| Crystal | Symmetry | System | Theory | Remark | Calculated band gap [eV] | measured |
|---|---|---|---|---|---|---|
| V₄AgS₈ | I-4m2 | (001) facet, 4.8 Å thick film | DFT-HSE06 | doubtful | 0.7 | - |
| ZrSe₂ | R-3m | - | LDA (VWN) | - | 0.2 | ZrSe2 (P-3m1): band gap 1.18 eV |
| MnNi₅ | P-62m | (10-10) facet, 7.4 Å thick film | DFT-HSE06 | - | 0.0 | - |
| ZrTiVSe6 | Cm | - | DFT (LDA) | - | 0.0 | - |
| Pb₄CdTeS₄ | Immm | - | DFT-HSE06 | - | 0.8 | - |
| CaAu₂Si₂ | I4/mmm | (100) facet, 10.8 Å thick film | DFT-PBEsol | - | 0.0 | - |
| ordered Si₀.₅Sn₀.₅ | C2 | (100) facet, H-terminated 3.8 Å slab | DFT-HSE06 | - | 3.9 | - |
| Sc₂CrF₈ | C2/m | (110) facet, 5.1 Å thick film | DFT-PBEsol | - | 1.3 | - |
| Hf₂ZrSnS₈ | C2/m | 2D sheet, thickness 1 layer | HSE06+D3(BJ) | - | 1.8 | - |
| PdFe₂Cu₂Ni₂ | P-1 | - | DFT-HSE06 | - | 0.0 | - |
| Pd8TeS | P-4 | - | HISS | - | 0.0 | - |
| Co₅Cu | P-6m2 | (11-20) facet, 7.4 Å thick film | HISS | - | 0.0 | - |
| La2W3O12 | C2/c | - | B1WC | - | 5.2 | - |
| MgBeZnTe₃ | P3m1 | (11-20) facet, 4.2 Å thick film | DFT-HSE06 | - | 3.0 | - |
| Ca₃Mg₂In₂ | Immm | (010) facet, 10.0 Å thick film | DFT-HSE06 | - | 0.0 | - |
| cubic LaAlO₃ | Pm-3m | - | AM05 | - | 3.5 | LaAlO3 (amorphous): band gap 5.6 eV |
| Mg₃Ir₂Ag | P4/mmm | (110) facet, 9.0 Å thick film | DFT-HSE06 | - | 0.0 | - |
| Mg₃ZrCu₄ | R-3m | - | HISS | - | 0.0 | - |
| GaAlPAs | Cm | - | B1WC | - | 2.0 | - |
| W₅Ag₃ | Immm | (100) facet, 8.3 Å thick film | TM | - | 0.0 | - |
| SrRh₃Zn₂ | P6/mmm | - | DFT-r2SCAN | - | 0.0 | - |
| Sn | Cmcm | - | DFT-r2SCAN | doubtful: the gap is so narrow that the bands may be crossed or inverted | 0.1 | Sn (α, Fd-3m): band gap 0.0 eV (300 K) |
| Sc₆C₂Bi₃ | I4/mmm | (101) facet, 8.7 Å thick film | DFT-HSE06 | - | 0.0 | - |
| LaRuAsO | P4/nmm | (100) facet, 4.1 Å thick film | DFT-PBEsol | doubtful: the gap is so narrow that the bands may be crossed or inverted | 0.1 | - |
| MnSi₂ | I4/mmm | (001) facet, 11.0 Å thick film | BLYP+SOC | - | 0.0 | - |
| Hf₂C | R-3m | (11-20) facet, 8.1 Å thick film | WC | - | 0.0 | - |
| BaCa₃Au₂O₄Cl₂ | Pm | - | TM | - | 2.4 | - |
| Cs2NaTiCl6 | Fm-3m | (110) surface, 14.6 Å film | vdW-DF2 | - | 0.0 | - |
| Co5Pd | P-3m1 | (10-10) surface, 4.4 Å film | HISS | - | 0.0 | - |
| CaZnCdTeO₆ | R3 | - | DFT-PBEsol | - | 1.7 | - |
| Zn₃Al₃AsP₂S₃ | Cm | - | DFT-HSE06 | - | 2.8 | - |
| GdMn₂Si₂ | I4/mmm | (100) facet, 7.7 Å thick film | PBEsol+DMFT | 4f levels left out | 0.0 | - |